r2SCAN+rVV10 gives the (101) surface of As2TeSeS (P21/m) an ionization energy of 5.28 eV. DFT (r2SCAN) predicts that ZrNb2O5 (R-3) has a volume of 13.6 Å3/atom. the RPA on the spins' coupling (on r2SCAN+U's orbitals) predicts that BaSrVWO6 (R-3) has a RPA ferromagnetic stabilization energy of -197 meV per magnetic atom. Experimentally, NiCr2O4 (I41/amd) has a bulk modulus of 183 GPa (powder, 300 K, synchrotron XRD in helium-loaded diamond-anvil cell). r2SCAN+U gives NiCr2O4 (Imma) a compression modulus of 192 GPa. DFT (r2SCAN) gives Sr3HfO5 (C2) a net magnetic moment μ of 0.00 Bohr magnetons per atom. DFT (r2SCAN) predicts that Y5C3P (Cm) has a theoretical density of 4.35 g cm⁻³, an E_hull (compound itself excluded from the hull) of 123 meV/atom, a cohesive energy of the solid of 5.84 eV atom⁻¹ and a DOS at EF of 0.44 per eV per atom. DFT (r2SCAN) gives NiTi7N8 (Fm-3m) (remark: the magnetic order is undecided) a highest magnetic moment on any atom of 1.50 Bohr magnetons, a μ_0M_s of 0.21 T, an abs((N_↑ − N_↓)/(N_↑ + N_↓)) at EF of 0.00 % and an energy change from FM to the most stable non-FM ordering of 1 meV per magnetic atom. r2SCAN+rVV10 predicts that TaNF2 (Pbca) has a volume of 12.1 Å3/atom. r2SCAN+rVV10 predicts that P2Se5 (P-1) (non-spin-polarized) has a theoretical density of 4.00 g cm⁻³ and a cohesive energy of the solid of 2.93 eV atom⁻¹. DFT (r2SCAN) gives ReN2 (C2/m) a ΔHf of 0.06 eV atom⁻¹. DFT (r2SCAN) gives Cr3AlC (Pm-3m) a net magnetic moment μ of 1.40 Bohr magnetons per atom. r2SCAN+rVV10 gives CoGaSe3 (R-3m) a net magnetic moment μ of 0.00 Bohr magnetons per atom. r2SCAN+rVV10 gives Gd2PdAuSe5 (P-1) a ΔHf of -1.21 eV atom⁻¹. r2SCAN+rVV10 gives Th5CdAs4 (R-3m) a shear modulus G of 42 GPa and a Young's modulus of 109 GPa. r2SCAN+U predicts that VB2O4 (P2_1/c) has a volume of 8.9 Å3/atom. r2SCAN+rVV10 gives MnZrSe3 (Fddd) a ΔHf of -1.27 eV atom⁻¹. DFT (r2SCAN) predicts that GdScO3 (Cmcm) (remark: the magnetic order is undecided) has a net magnetic moment μ of 0.00 Bohr magnetons per atom. r2SCAN+rVV10 predicts that YC (Pna2_1) has a theoretical density of 4.97 g cm⁻³, an E_hull (compound itself excluded from the hull) of 84 meV/atom, a cohesive energy of the solid of 6.42 eV atom⁻¹ and a DOS at EF of 0.33 per eV per atom. r2SCAN+rVV10 gives In2RuMoSe6 (P-1) a theoretical density of 5.91 g cm⁻³, an E_hull (compound itself excluded from the hull) of 121 meV/atom, a cohesive energy of the solid of 3.95 eV atom⁻¹ and a DOS at EF of 0.18 per eV per atom. DFT (r2SCAN) predicts that BaGa5Si3 (P4/nmm) has a theoretical density of 4.69 g cm⁻³, an E_hull (compound itself excluded from the hull) of 168 meV/atom, a cohesive energy of the solid of 3.47 eV atom⁻¹ and a DOS at EF of 0.24 per eV per atom. DFT (r2SCAN) predicts that Nb3V2Ge (C2) has a volume of 15.9 Å3/atom. hybrid DFT (HSE06) predicts that Cu2CdO4 (Fd-3m) has a calculated band gap of 1.35 eV. DFT (r2SCAN) predicts that AlTiN2 (R-3m) has a net magnetic moment μ of 0.00 Bohr magnetons per atom. DFT (r2SCAN) predicts that the (100) facet of MnFeSi2 (P2_1) has a surface energy per unit area of 1.94 J/m². DFT (r2SCAN) gives NiTeO3 (Pnma) a compression modulus of 118 GPa. DFT (r2SCAN) gives BaGa2GeSe6 (P3_2) (non-spin-polarized) a ΔHf of -0.98 eV atom⁻¹. r2SCAN+U gives LaMnAlO4 (P1) a theoretical density of 6.09 g cm⁻³ and an E_hull (compound itself excluded from the hull) of 45 meV/atom. r2SCAN+rVV10 gives MnGeS3 (P2_1) a ΔHf of -0.66 eV atom⁻¹. r2SCAN+rVV10 predicts that AgGeSb2 (I-42d) has a ΔHf of 0.18 eV atom⁻¹. r2SCAN+rVV10 predicts that YSe2F (P2_1/c) has a ΔHf of -2.15 eV atom⁻¹. r2SCAN+rVV10 predicts that Ag2SnTe3 (C2/m) has a compression modulus of 60 GPa. r2SCAN+U+rVV10 gives Fe18O25(OH)4 (C2) a ΔHf of -1.60 eV atom⁻¹.